DFT results

r2SCAN+SOC run on PdNb2S6 in C2/m finished: density of states within about 0.2 eV of the Fermi level = 0.140 states/eV per atom
HSE06 run on YPt2Al in P63/mmc finished: density of states within about 0.2 eV of the Fermi level = 0.483 states/eV per atom
SCAN+rVV10 run on HfPt2S2Se4 in C2/m finished: energy of formation = -0.88 eV per atom
MACE-MPA-0 (machine-learned potential) run on TiCo3B in Pm-3m, cell parameters taken from ZrCo3B finished: lowest optical phonon at the zone centre (negative if imaginary) = 124.7 cm⁻¹
DD-PBE0 run on ordered LiAl0.5Ga0.5I4 in C2, uniaxially strained by +1.5% along [001] finished: computed smallest direct gap = 4.909 eV
optB88-vdW run on Ag4InBi3Sb4 in Pm finished: computed band gap = 0.00 eV
optB88-vdW run on Cr3Si in Fm-3m (remark: doubtful) finished: volume = 11.6 Å³ per atom [observed: Cr3Si (Pm-3n): volume 11.81 Å³/atom (diffraction)]
EAM (force field) run on CoCuAg8 in Cmmm (remark: not the ground state) finished: volume = 16.1 Å³ per atom
HISS run on Rb2CrH5 in P4/mmm (remark: not the ground state) finished: elastic constant C33 = 60.36 GPa, elastic constant C44 = 15.62 GPa, largest spin moment on one atom = 2.421 μB, Poisson's ratio (Hill average) = 0.217, longitudinal speed of sound in a polycrystal = 3.886 km/s, transverse speed of sound in a polycrystal = 2.337 km/s
r2SCAN run on ZnBiTe in Pmn2_1, cell parameters taken from NiBiTe finished: lowest optical phonon at the zone centre (negative if imaginary) = 29.24 cm⁻¹
r2SCAN run on YAuS2 in C2/m finished: static permittivity = 9.7
PBEsol run on Mn3FeAl4 in P4/mmm, biaxial ε_∥ = +1.5%, (110) plane (remark: doubtful) finished: mean in-plane stress, positive in tension = 4.092 GPa